Computed values

When Ti4O (Pmmm) is calculated with r2SCAN, the ΔE_f is -1.22 eV atom⁻¹.
We ran r2SCAN on DyMnAl (Imma) and found that its majority-minus-minority spin polarisation of the current is 0.00 %, its minimum plasma frequency over all directions is 3.53 eV, its free-carrier plasma frequency along the direction where it is highest is 3.89 eV, its resistivity–MFP product is 14.2 10⁻¹⁶ Ω m², its ρλ figure of merit along the optimum axis is 13.8 10⁻¹⁶ Ω m² and its ρλ along the worst axis is 14.7 10⁻¹⁶ Ω m².
When a (001)-oriented surface of HfIr (P21/m) is calculated with r2SCAN, the specific surface energy is 1.76 J m-2.
When Co2CuSnGe (Pmma) is calculated with r²SCAN+rVV10, the calculated VBM–CBM gap is 0.00 eV.
We ran r2SCAN on Ag2CuTaTe4 (P-42m) and found that its elastic shear modulus is 13 GPa and its Young's modulus E is 33 GPa.
When Sc5Al (Cmmm) is calculated with r2SCAN, the ΔE_f is -0.14 eV atom⁻¹.
When fluorine at an interstitial site in CoNiSi4 (P4/mmm) is calculated with r2SCAN, the relaxation volume of one F interstitial is 14.6 Å³ and the F-induced change in net cell magnetic moment (one atom added) is 0.00 Bohr magnetons.
When a (010)-oriented surface of CsBiCdTe3 (Cmcm) (atoms: as cut, against: water) is calculated with r²SCAN+rVV10, the ionization potential (semilocal DFT) is 2.65 eV and the electron affinity χ from a semilocal functional is 1.62 eV.
When Ca4Bi6O13 (Amm2) is calculated with HSE06, the calculated band gap in the presence of spin-orbit coupling is 2.79 eV. In experiments on it, the band gap is 2.82 eV (powder, diffuse reflectance).
When CrVO4-type indium phosphate is calculated with HSE06, the calculated smallest valence-to-conduction band separation at the same k-point is 4.76 eV, the calculated band gap in the presence of spin-orbit coupling is 4.48 eV, the mass per unit volume is 4.73 g/cm^3 and the formation energy ΔE_cp relative to the most competing phases is -50 meV/atom. In experiments on it, the band gap is 3.8 eV and the density is 4.9 g/cm³.
We ran r2SCAN on Mg2MnNb2O8 (C2/c) and found that its maximum local moment m_max is 4.11 Bohr magnetons, its magnetic polarization J is 0.00 T and its E(lowest non-FM order) − E(FM) is -4 meV per magnetic atom.
When BaNpO4 (Pbcm) is calculated with r²SCAN+U, the maximum local moment m_max is 0.93 Bohr magnetons, the magnetic polarization J is 0.00 T and the E(lowest non-FM order) − E(FM) is -5 meV per magnetic atom.
When a (101)-oriented surface of ZrCoCu (Imma) is calculated with r2SCAN (remark: perhaps lowered by a distortion), the specific surface energy is 2.04 J m-2.
When Ag2InGaO4 (P2/m) is calculated with evGW0, the calculated VBM–CBM gap is 2.01 eV.
We ran r²SCAN+rVV10 on zinc arsenate (Zn3(AsO4)2) (P21/c) and found that its mass per unit volume is 4.66 g/cm^3, its formation energy ΔE_cp relative to the most competing phases is 14 meV/atom and its E_coh per atom is 4.17 eV atom⁻¹. In the lab, Zn3(AsO4)2 (phase not stated) shows a density of 4.913 g/cm³ (288 K).
We ran r2SCAN on GdPd2Al3 (P6/mmm) (remark: the magnetic order is undecided) and found that its maximum local moment m_max is 7.11 Bohr magnetons, its magnetic polarization J is 0.00 T, its magnitude of the spin polarization at the Fermi level is 0.00 % and its E(lowest non-FM order) − E(FM) is -4 meV per magnetic atom.
When dilute-limit Ge incorporation in Ta4NbC4 (I4/m) is calculated with r2SCAN, the ΔH_sol(Ge) is 3.79 eV, the ΔH_sol(Ge) at saturation is 4.31 eV and the Ge solute misfit volume ΔV is 13.2 Å³.
We ran r²SCAN+rVV10 on Dy6WO12 (R-3) and found that its ΔE_f is -3.71 eV atom⁻¹. In experiments on Dy6WO12 (phase not stated), the formation enthalpy is -6543 kJ/mol (298 K).
When Hf4CdGa10Al (P4mm) is calculated with r²SCAN+rVV10, the K_0 is 112 GPa.
We ran r2SCAN on a (10-1)-oriented surface of BiAl(BO3)2 (C2) and found that its specific surface energy is 0.89 J m-2.
We ran r2SCAN on Hf3Ta3N (Fd-3m) and found that its elastic shear modulus is 64 GPa and its Young's modulus E is 170 GPa.
When La8Ga7SbO24 (P-1) (NM calculation) is calculated with HSE06, the calculated VBM–CBM gap is 3.27 eV.
When Sc2Mo (Cmme) is calculated with r2SCAN, the ΔE_f is 0.19 eV atom⁻¹.
We ran r2SCAN on the (0001) surface of Pd2CdIn2 (P-3m1) and found that its r2SCAN-calculated energy of nondissociative adsorption of H2S is -0.20 eV.